Calculated properties

Formula & Space group & Case & Theory & Remark & Result & experiment \\
\hline
HfUN$_{2}$ & R$\bar{3}$m & - & HSE06 & - & theoretical bandgap 0.0 eV & - \\
HfOs$_{2}$Ge & Fm$\bar{3}$m & no spin & r²SCAN & - & rigidity modulus 101 GPa; Young modulus 267 GPa & - \\
BiLuBr$_{6}$ & R3 & - & PBE & - & magnetic moment 0.0 μB per atom & - \\
BeBa$_{2}$P$_{2}$ & Pnma & - & r2SCAN+rVV10 & - & cell volume per atom 27 Å³/atom & - \\
Eu$_{2}$TeCl$_{2}$ & P$\bar{3}$m1 & - & PBE & - & heat of formation -2.1 eV atom⁻¹ & - \\
NaBeAs & Pnma & - & HSEsol & - & cell volume per atom 16 Å³/atom & NaBeAs (P63/mmc): volume = 18.85 Å³/atom (diffraction) \\
Co$_{2}$HfGe$_{2}$ & I4/mmm & - & PBE & - & cell volume per atom 15 Å³/atom & - \\
MnCuTeI & I2$_{1}$2$_{1}$2$_{1}$ & - & r²SCAN & - & mass per unit volume 5.22 g/cm3; cohesive energy 3.03 eV atom⁻¹ & - \\
ZnCdCa & P$\bar{6}$m2 & - & r²SCAN & - & mass per unit volume 5.09 g/cm3; density of states at the Fermi energy 0.565 per eV per atom & - \\
rubidium hexaiodopalladate & I4/m & - & HSEsol & - & theoretical minimum direct band gap 0.94 eV; mass per unit volume 5.04 g/cm3; ΔE vs. competing phases 18 meV per atom & - \\
VIBr$_{2}$ & C2/c & - & r2SCAN+rVV10 & - & maximum local magnetic moment 1.85 μ_B; saturation magnetisation μ_0M_s 0.19 T; absolute DOS spin polarization at E$_{F}$ 100 %; E(lowest non-FM order) − E(FM) 9 meV per magnetic atom & - \\
FeOCl·2H2O & P1 & - & r²SCAN & - & cell volume per atom 11 Å³/atom & - \\
strontium hexafluorosilicate & F$\bar{4}$3m & - & PBE0 & - & cell volume per atom 14 Å³/atom & - \\
orthorhombic germanium monosulfide & Pnma & - & HSE06 & - & theoretical minimum direct band gap 0.59 eV & smallest direct gap = 1.7 eV (single crystal, 20 K, photoreflectance) \\
BeCoBaAs$_{2}$ & I$\bar{4}$m2 & - & PBE & - & magnetic moment 0.0 μB per atom & - \\
HgRbCs$_{2}$F$_{6}$ & Fm$\bar{3}$m & - & HSE06 & - & theoretical minimum direct band gap 1.22 eV & - \\
CrAlNaF$_{6}$ & Pc & - & PBE+U & the magnetic order is undecided & magnetic moment 0.4 μB per atom & - \\
half-Heusler FeTaSb & - & - & r2SCAN+rVV10 & - & mass per unit volume 11.61 g/cm3; ΔE vs. competing phases -59 meV per atom; cohesive energy 5.56 eV atom⁻¹ & - \\
TiCs$_{2}$S$_{5}$ & P2$_{1}$ & - & r2SCAN+rVV10 & - & mass per unit volume 3.18 g/cm3; cohesive energy 3.90 eV atom⁻¹ & - \\
Cu$_{2}$BiLaSe$_{4}$ & P3m1 & - & r²SCAN & - & cell volume per atom 25 Å³/atom & - \\
CrGeTe3 & R-3 & - & PBE & - & mass per unit volume 5.37 g/cm3; ΔE vs. competing phases -14 meV per atom; cohesive energy 3.18 eV atom⁻¹ & density = 6.091 g/cm³ (trigonal, 293 K, calculated from X-ray cell) \\
SnGaSrH & P3m1 & - & HSE06 & - & magnetic moment 0.0 μB per atom & - \\
NaPS$_{3}$ & P2$_{1}$ & - & HSE06 & - & theoretical bandgap 3.8 eV & - \\
CsRb2TlSe2 & Pmn21 & - & HSE06 & - & theoretical minimum direct band gap 2.18 eV & - \\
Mg$_{2}$P$_{2}$Se$_{6}$ & R$\bar{3}$ & - & HSE06+D3 & - & theoretical minimum direct band gap 3.00 eV; mass per unit volume 4.33 g/cm3; ΔE vs. competing phases -91 meV per atom & - \\
Ni$_{3}$Mn$_{2}$Ge$_{3}$ & P6$_{3}$/mcm & transition: Curie & PBE linear response & - & Curie-Weiss temperature from linear response -997 K & - \\
lanthanum ditelluride & P2$_{1}$/c & - & r2SCAN+rVV10 & - & cell volume per atom 32 Å³/atom & LaTe2 (P4/nmm): volume = 31.74 Å³/atom (diffraction) \\
Au$_{2}$Ag$_{3}$Mg & R32 & - & r²SCAN & - & rigidity modulus 29 GPa; Young modulus 80 GPa & - \\
Ba2MnO3 & P-1 & - & r2SCAN+U & - & mass per unit volume 5.81 g/cm3; ΔE vs. competing phases 22 meV per atom & - \\
CeOsSi2 & Immm & - & PBE & - & mass per unit volume 8.67 g/cm3; ΔE vs. competing phases 85 meV per atom; cohesive energy 6.11 eV atom⁻¹; density of states at the Fermi energy 1.04 per eV per atom & - \\
lithium metaborate dihydrate & P2 & - & r2SCAN+rVV10 & - & magnetic moment 0.0 μB per atom & - \\
TiAg$_{2}$Se$_{3}$ & Cmc2$_{1}$ & - & HSE06 & - & theoretical minimum direct band gap 1.22 eV & - \\